Calculated properties

## Nb2InSn3 (Fdd2, No. 43)
PBEsol results
density of states within about 0.4 eV of the Fermi level: 0.538 states/eV per atom

## TaW2SiGe (Pmc21, No. 26), same cell size and shape as TaNb2SiGe
PBEsol results
density of states within about 0.4 eV of the Fermi level: 0.649 states/eV per atom

## NiPtTe10 (C2/m, No. 12), (001) in-plane biaxial strain of -1%
HSE06 results
density of states within about 0.4 eV of the Fermi level: 0.291 states/eV per atom

## Mn5B2 (C2/c)
LDA results
density of states within about 0.4 eV of the Fermi level: 1.195 states/eV per atom
spin polarisation near the Fermi level: 4.57 %
largest spin moment on one atom: 0.535 μB

## C6H12AgN2O8 (P-1, No. 2), (001) in-plane biaxial strain of -1.2%
rVV10 results
density of states within about 0.4 eV of the Fermi level: 0.097 states/eV per atom
energy relative to the unstrained cell: 0.267 meV/atom
mean in-plane stress, positive in tension: -0.361 GPa

## Re3Fe7Ni2Pd2 (P4mm, No. 99)
PBEsol results
density of states within about 0.4 eV of the Fermi level: 1.047 states/eV per atom
spin polarisation near the Fermi level: -32.05 %
largest spin moment on one atom: 2.807 μB

## Li2WF6 (P-31m), P-31m order with 33% unlike pairs
PBEsol results
remark: doubtful: the average over energy may be far from the value at the Fermi level itself, and can even change the other way
density of states within about 0.4 eV of the Fermi level: 0.586 states/eV per atom

## C6H5NTe3 (P21/m, No. 11), at p = 1 GPa
rVV10 results
remark: doubtful
density of states within about 0.4 eV of the Fermi level: 0.160 states/eV per atom

## CsVAs2S7 (C2, No. 5)
PBEsol results
density of states within about 0.4 eV of the Fermi level: 0.329 states/eV per atom
spin polarisation near the Fermi level: 43.81 %
largest spin moment on one atom: 1.356 μB

## Ti2Ta2Se7Te (Pm, No. 6), (001) in-plane biaxial strain of -2%
rMS-RPBEl results
density of states within about 0.4 eV of the Fermi level: 0.422 states/eV per atom

## SnTiSe4 (P-42c, No. 112)
vdW-DF2 results
density of states within about 0.4 eV of the Fermi level: 0.251 states/eV per atom

## TaV3Ir2Co4 (Amm2, No. 38)
BEEF-vdW results
density of states within about 0.4 eV of the Fermi level: 0.973 states/eV per atom

## CaCu2O3 (Pmmn), +3% uniaxial strain along [100]
optB88-vdW results
density of states within about 0.4 eV of the Fermi level: 0.312 states/eV per atom
energy relative to the unstrained cell: 5.016 meV/atom
uniaxial stress, positive in tension: 4.139 GPa

## Nb11Ta (Cmmm)
WC results
density of states within about 0.4 eV of the Fermi level: 1.429 states/eV per atom

## InSb (Cmcm, No. 63), [010], [100] shear strain component = +4.5%
r2SCAN results
density of states within about 0.4 eV of the Fermi level: 0.389 states/eV per atom
shear stress: 1.116 GPa

## Sb3AsSe3 (R-3m, No. 166), same cell size and shape as Sb3AsTe3
r2SCAN+D3(BJ) results
density of states within about 0.4 eV of the Fermi level: 0.134 states/eV per atom

## Ga2BNAs2 (P3m1, No. 156)
HSE06 results
density of states within about 0.4 eV of the Fermi level: 0.044 states/eV per atom

## Cu4AlInS6 (Cm, No. 8), uniaxially strained by +2% along [001], zero transverse strain
PBEsol results
density of states within about 0.4 eV of the Fermi level: 0.510 states/eV per atom
energy relative to the unstrained cell: 2.975 meV/atom
uniaxial stress, positive in tension: 2.515 GPa

## Sn3WTe2S2Se4 (Pm, No. 6)
rev-vdW-DF2 results
density of states within about 0.4 eV of the Fermi level: 0.342 states/eV per atom

## NbMoCo10 (R-3)
BEEF-vdW results
density of states within about 0.4 eV of the Fermi level: 1.231 states/eV per atom
spin polarisation near the Fermi level: -44.25 %
largest spin moment on one atom: 1.315 μB

## SrCaNb2O6 (Pmn21, No. 31), uniaxial [010] strain of +1.5%
PBEsol results
density of states within about 0.4 eV of the Fermi level: 0.301 states/eV per atom
energy relative to the unstrained cell: 1.347 meV/atom
uniaxial stress, positive in tension: 2.469 GPa

## K2Pd2CoS4 (Fmmm), spins ferromagnetic
WC results
density of states within about 0.4 eV of the Fermi level: 0.283 states/eV per atom
spin polarisation near the Fermi level: -78.19 %
largest spin moment on one atom: 0.934 μB

## CuCo5Ge3 (P63/mcm, No. 193)
PBEsol results
density of states within about 0.4 eV of the Fermi level: 0.859 states/eV per atom
spin polarisation near the Fermi level: -16.55 %
largest spin moment on one atom: 0.606 μB

## NbS2 (Pa-3)
GFN1-xTB (tight binding) results
density of states within about 0.4 eV of the Fermi level: 2.256 states/eV per atom
Poisson's ratio (Hill average): 0.387
longitudinal speed of sound in a polycrystal: 4.411 km/s
transverse speed of sound in a polycrystal: 1.894 km/s
elastic Debye temperature: 247.2 K
experiment: NbS2 (2H, P63/mmc): Debye temperature = 259 K (calorimetric, heat capacity)

## MnAl (P4/mmm), spins up-up-down
WC results
density of states within about 0.4 eV of the Fermi level: 0.735 states/eV per atom
spin polarisation near the Fermi level: 2.51 %
largest spin moment on one atom: 2.602 μB
energy relative to the parallel start: 101.5 meV per Mn atom
experiment: MnAl (τ, P4/mmm): ordered moment = 1.94 μB (for Mn)

## Ta2AlWN2 (P21/m)
r2SCAN results
density of states within about 0.4 eV of the Fermi level: 0.375 states/eV per atom

## Mo2InGaO8 (Imm2, No. 44), at p = 5 GPa
r2SCAN results
density of states within about 0.4 eV of the Fermi level: 0.235 states/eV per atom
spin polarisation near the Fermi level: 79.06 %
largest spin moment on one atom: 1.222 μB

## CaNi2Sb2O4Se2 (I4/mmm, No. 139), uniaxial [110] strain of -1.2%
rev-vdW-DF2 results
density of states within about 0.4 eV of the Fermi level: 0.518 states/eV per atom
energy relative to the unstrained cell: 1.318 meV/atom
uniaxial stress, positive in tension: -1.871 GPa

## WNi2Si3 (Pmc21, No. 26), (100) in-plane biaxial strain of -0.75%
SCAN+rVV10 results
density of states within about 0.4 eV of the Fermi level: 0.221 states/eV per atom

## Ca2CoCuO4 (Cmmm, No. 65)
BEEF-vdW results
density of states within about 0.4 eV of the Fermi level: 0.340 states/eV per atom
spin polarisation near the Fermi level: -42.30 %
largest spin moment on one atom: 2.357 μB

## Pt4Cu3AgBi8 (P-3m1, No. 164)
r2SCAN results
density of states within about 0.4 eV of the Fermi level: 0.382 states/eV per atom

## Fe3Co2Ni7 (C2, No. 5)
PBEsol+SOC results
density of states within about 0.4 eV of the Fermi level: 0.873 states/eV per atom
largest spin moment on one atom: 2.741 μB
largest orbital moment on one atom, in size: 0.060 μB